Simulation summary

titania (P4_2/nmc), in the HfO2 lattice by GW (G0W0 from PBE) → calculated band gap 2.90 eV; vs measured: unstrained TiO2 (phase not stated): band gap 3.2 eV (pure)
Sr2TiFeO6 (Fm-3m), [110] axis strained uniaxially by -1.5% by r2SCAN (remark: doubtful: the run may have ended in a false, metastable or unconverged electronic or spin state) → density of states N(E) averaged over approximately EF ± 0.2 eV 0.336 states/eV per atom, spin polarisation of the electronic states near the Fermi level -23.08 %, maximum local spin moment 2.428 μ_B
Cu3Au-type MnZn3, antiferromagnetic order between adjacent (110) planes by PBEsol → net spin moment 0.00 μ_B/atom
ordered PbTe0.5S0.5 (R-3m) by PBE → cell volume per atom 31.4 Å³/atom
3R-tungsten disulphide, (0001) in-plane biaxial strain of -2.25% by r2SCAN+D3(BJ) → min. optical phonon freq. at Γ (imag. as negative) 305.4 cm^-1, mean electronic dielectric constant ε∞ 10.51, orientationally averaged refractive index in the long-wavelength limit 3.242, double refraction (ne − no) -1.199; vs measured: WS2 (P63/mmc): size of the birefringence 1.31 (roughly, optically negative, for light of 1,550 nm, by spectroscopic ellipsometry, on exfoliated multilayer flakes); unstrained WS2 (3R, R3m): electronic permittivity 19 (in the basal plane, 298 K, derived from reflectance at 0.83 um); unstrained WS2 (layered, uniaxial, P63/mmc): refractive index 2.44 (at 1550 nm, along c, spectroscopic ellipsometry)
CsAgCl2 (P-3m1) by PW91 → me* 0.36 m0
In2SiGeO7 (Cm), -0.8% uniaxial strain along [001] by PBEsol (remark: doubtful) → hole conductivity effective mass (directional harmonic mean) 2.277 m0
K2OsF5Br (I4mm) by SevenNet-l3i5 (machine-learned potential) → min. optical phonon freq. at Γ (imag. as negative) -42.65 cm^-1
MgZn2S2Se (Imm2) by PBEsol → cell volume per atom 21.3 Å³/atom
ZrAg5Sn2 (Pmm2), (100) in-plane biaxial strain of -2% by LDA → density of states N(E) averaged over approximately EF ± 0.2 eV 0.425 states/eV per atom, ΔE vs. the undeformed cell 8.644 meV/atom, avg. in-plane stress (+ = tension) -3.932 GPa
Ga2AlAs3 (I-4m2), +3% uniaxial strain along [110], other dimensions held by HSE06@PBE → calculated min. direct gap 1.015 eV
NaCa2LaTi4O12 (P-42m), (100) in-plane biaxial strain of +0.8% by rev-vdW-DF2 → hole conductivity effective mass (directional harmonic mean) 1.865 m0
ordered WSe1.5S0.5, 2D form, biaxial strain ε∥ = +2% by HSE06 → calculated band gap 1.99 eV
alpha-sodium metaaluminate (R-3m) by GW (G0W0 from PBE) → calculated min. direct gap 7.333 eV
Cu3Sn (P63/mmc), +3% uniaxial strain along [1-100], other dimensions held by PBEsol (remark: doubtful: the k-mesh, or the interpolation on it, may be too coarse) → ΔE vs. the undeformed cell 5.516 meV/atom
Nb3VCN3 (Pmm2) by PBE → cell volume per atom 10.5 Å³/atom
ordered Hf0.5Zr0.25Ti0.25S2 (Pmm2), under an applied pressure of 4.5 GPa by PBE+U → hole conductivity effective mass (directional harmonic mean) 0.365 m0
body-centered tetragonal zinc(II) oxide by rigid-ion Morse (force field) → cell volume per atom 12.1 Å³/atom; vs measured: ZnO (P63mc): volume 11.90 Å³/atom (293 K, diffraction)
Co3Pd (R-3m), -3% biaxial strain in the (0001) plane by LDA (VWN) → net spin moment 1.30 μ_B/atom
HfWO5 (Pmn2_1), (010) in-plane biaxial strain of +2% by PBE → cell volume per atom 15.0 Å³/atom
ordered CdSe0.5Te0.5 (P3m1) by PET-OMAD-S (machine-learned potential) → cell volume per atom 31.1 Å³/atom
LaPd5 (P6/mmm) by PBEsol → density of states N(E) averaged over approximately EF ± 0.2 eV 0.831 states/eV per atom
Li5Nb4O8 (F-43m) by PBE (remark: doubtful: the cells may differ in a second way, such as a distortion that only some of them made, so their differences needn't come from the stated change) → density of states N(E) averaged over approximately EF ± 0.4 eV 0.427 states/eV per atom
Gd2Ru5In9 (I4/mmm) by PBE+U → cell volume per atom 20.0 Å³/atom
beta-Li2SO4 (P21/c), -1.5% uniaxial strain along [010] by r2SCAN+D3(BJ) → cell volume per atom 11.3 Å³/atom; vs measured: unstrained Li2SO4 (P21/c): volume 11.70 Å³/atom (diffraction)
Nb3WC2 (Cm), +0.5% uniaxial strain along [001] by r2SCAN → maximum first-shell bond length around carbon 2.204 angstrom, average transverse strain -0.121 %
ordered W0.5Mo0.5S2, 2D form, in-plane uniaxial ε = +1%, ⊥ shortest lattice translation by HSE03 → calculated band gap 2.14 eV
silver gallium ditelluride (I-42d) by PBE → cell volume per atom 31.5 Å³/atom; vs measured: volume 29.51 Å³/atom (diffraction)
magnesia (P4_2/mnm), in the ZnO lattice by r2SCAN → elastic stiffness c33 219.8 GPa, elastic stiffness c44 46.79 GPa, Poisson's ratio from the Hill-averaged bulk and shear moduli 0.343, longitudinal sound velocity vl (polycrystalline) 7.986 km/s, polycrystalline transverse sound velocity 3.901 km/s, Debye temperature from elastic constants 564.5 K; vs measured: unstrained MgO (Fm-3m): longitudinal speed of sound 9.32 km/s (293 K), Debye temperature 942 K (from elastic constants, from Voigt-Reuss-Hill speeds of measured elastic constants); unstrained MgO (rock salt, Fm-3m): Poisson's ratio 0.18 (293 K), transverse speed of sound 6.051 km/s (298 K, Hill average of single-crystal elastic constants, ultrasonic pulse)
hafnium orthosilicate (Cmmm), under an applied pressure of 4.5 GPa by PBE0@PBE → calculated min. direct gap 4.531 eV
neodymium monoantimonide (I4/mmm) by PBEsol → a 4.467 angstrom, cell length c 6.304 angstrom, density 7.024 g cm⁻³, average distance from each atom to its closest neighbor 3.152 angstrom
Ti2CoAuP2 (Pmn2_1) by PET-OMat-S (machine-learned potential) (remark: without LO-TO splitting) → top zone-centre optical mode 353 cm^-1